DFT results

At the DFT (PBEsol) level, YTa7O19 in P-6c2, No. 188 ((0001) plane strained biaxially by +1.5%, remaining dimensions unchanged) shows a static dielectric constant of 47.4.

At the HSE06 hybrid DFT level, PrAgAl3 in I4mm (+1.5% biaxial strain in the (100) plane) shows an electronic density of states near the Fermi level (within about 0.2 eV) of 0.216 states/eV per atom, a spin polarization near the Fermi level of -3.69 %, a maximum atom-resolved spin moment of 2.034 Bohr magnetons, an energy relative to the unstrained structure of 2.993 meV atom⁻¹ and an avg. in-plane stress (+ = tension) of 1.980 GPa.

According to r2SCAN meta-GGA, Ti4Co in Ibam, No. 72 has a calculated energy gap of 0.00 eV.

At the SevenNet-l3i5 (machine-learned potential) level, TiMnSb in P4/nmm, No. 129 shows a lowest optical phonon frequency at Γ (imaginary shown as negative) of 92.94 cm-1.

At the r2SCAN+rVV10 level, TiTa3B4 in Pmm2, No. 25 shows an electronic density of states near the Fermi level (within about 0.2 eV) of 0.234 states/eV per atom.

At the HSE06 hybrid DFT level, θ-TaN (-1.2% biaxial strain parallel to (10-10)) shows an electronic density of states near the Fermi level (within about 0.2 eV) of 0.021 states/eV per atom, an energy relative to the unstrained structure of 8.570 meV atom⁻¹ and an avg. in-plane stress (+ = tension) of -10.92 GPa.

According to PET-OMat-S (machine-learned potential), TiCo5Ge4 in P4/mmm, No. 123 has a Voigt–Reuss–Hill shear modulus of 25.90 GPa, a Hill Young's modulus E_H of 73.38 GPa, a C11 of 180.3 GPa, a C12 of 156.8 GPa, a C13 of 117.2 GPa and a C33 of 182.3 GPa.

At the DD-r2SCANH level, Ge2SnSiO8 in Pmmm, No. 47 shows a calculated energy gap of 4.64 eV.

According to DD-RSH-CAM, C18H4Cl4N4S4 in P-1, No. 2 has a calculated energy gap of 2.70 eV.

According to PBEsol+DMFT, Sc6RuTe2 in P-62m, No. 189 has a highest long-lived on-site d-electron moment in the paramagnetic (PM) phase of 0.079 Bohr magnetons, a max. instantaneous d moment of 1.479 Bohr magnetons and a m*/m_band of 1.011.

According to revPBE0, ZnLuAlTe4 in I-4, No. 82 has a calculated energy gap of 3.29 eV.

According to DFT (PBEsol), rokühnite (H4FeO2Cl2) (uniaxial [001] strain of -1.5%) (remark: doubtful) has an energy relative to the unstrained structure of 0.401 meV atom⁻¹.

At the MACE-MPA-0 (machine-learned potential) level, Al2BiSbO8 in Immm shows a Voigt–Reuss–Hill shear modulus of 102.5 GPa, a Hill Young's modulus E_H of 260.9 GPa, a ν_H of 0.272, an isotropic aggregate V_P of 7.174 km s⁻¹, an aggregate shear-wave velocity V_S of 4.013 km s⁻¹ and a Debye temperature (elastic) of 595.4 K.

At the r2SCAN meta-GGA level, Ru3Mo4 in I4/mmm, No. 139 (remark: doubtful: the cell is unstable against strain in DFT) shows a bulk modulus B_0 of 263 GPa.

At the SevenNet-0 (machine-learned potential) level, CdZnSe2 in P3m1, No. 156 shows an E_form of -0.65 eV/atom.

According to mBEEF, PrMnTiSn2 in I-4m2 (remark: doubtful) has a calculated energy gap of 0.00 eV.

At the HSEsol level, Ag2CdZn3Ga2S8 in P1, No. 1 (uniaxial [010] strain of -1.5%) shows a calculated lowest direct bandgap of 2.530 eV.

At the vdW-DF-cx level, Co3Pd2 in P4/mmm, No. 123 shows a calculated energy gap of 0.00 eV.

According to DFT (PBEsol), Y5BSe4 in I4/m has a C33 of 219.9 GPa, a C44 of 38.18 GPa, a ν_H of 0.238, an isotropic aggregate V_P of 5.169 km s⁻¹, an aggregate shear-wave velocity V_S of 3.033 km s⁻¹ and a Debye temperature (elastic) of 355.4 K.

At the HSE06 hybrid DFT level, Föppl-structure LiO (uniaxial [1-100] strain of +1.5%) shows an effective mass of electrons of 0.84 m0.

At the MACE-MPA-0 (machine-learned potential) level, Co3RhNi2 in P3m1, No. 156 shows a Voigt–Reuss–Hill shear modulus of 106.6 GPa, a Hill Young's modulus E_H of 272.7 GPa, a C11 of 379.9 GPa, a C12 of 143.3 GPa, a C13 of 108.7 GPa and a C33 of 370.5 GPa.

At the DD-r2SCANH level, W7O6F30 in R-3, No. 148 (keeping the Te7O6F30 lattice) shows a calculated energy gap of 6.37 eV.

According to PET-OMAD-S (machine-learned potential), NbVRu4Zn2 in P4/mmm, No. 123 (uniaxial [110] strain of -0.5%) has an average volume per atom of 13.6 Å3/atom.

At the DFT-LDA level, Mg2TaN3 in C2/c, No. 15 (uniaxial [010] strain of -1.5%) shows a calculated lowest direct bandgap of 2.316 eV.

At the DFT (PBEsol) level, Pd5Mg in C2/m, No. 12 shows an electronic density of states near the Fermi level (within about 0.2 eV) of 1.227 states/eV per atom.

According to AM05, Fe3Pt2Ni in C2/m, No. 12 (pressurized to 9 GPa) has a magnetization M of 1.58 μB/atom.

According to DFT-LDA, AlB2-type CrB2 in P6/mmm (-1.5% biaxial strain in the (0001) plane) has an electronic density of states near the Fermi level (within about 0.2 eV) of 0.822 states/eV per atom, a ⟨v_F⟩ of 2.981 10⁵ m/s, a spin polarization near the Fermi level of 32.33 %, a maximum atom-resolved spin moment of 0.266 Bohr magnetons, an energy relative to the unstrained structure of 6.473 meV atom⁻¹ and an avg. in-plane stress (+ = tension) of -8.534 GPa. As measured, unstrained CrB2 (hexagonal C32 (AlB2-type), P6/mmm) has an ordered moment of 0.5 μB (single crystal, for Cr, neutron scattering).

According to DFT (PBEsol), double perovskite Cs2AgAsCl6 (remark: without LO-TO splitting) has a highest optical phonon frequency at Γ of 266 cm-1.

According to vdW-DF-cx, YMoN2 in R-3m, No. 166 has an electronic density of states near the Fermi level (within about 0.2 eV) of 0.426 states/eV per atom and a ⟨v_F⟩ of 3.934 10⁵ m/s.

At the DFT (PBEsol) level, Ba3Sc2Cu2O5S2 in I4/mmm, No. 139 (+0.5% biaxial strain parallel to (110)) shows an effective mass of electrons of 0.46 m0.

According to r2SCAN meta-GGA, Zr2NbRh2 in Immm (remark: without LO-TO splitting) has a highest optical phonon frequency at Γ of 237 cm-1.

At the DFT (PBEsol) level, Mn3FeNi2 in P4/mmm, No. 123 shows a calculated energy gap of 0.00 eV.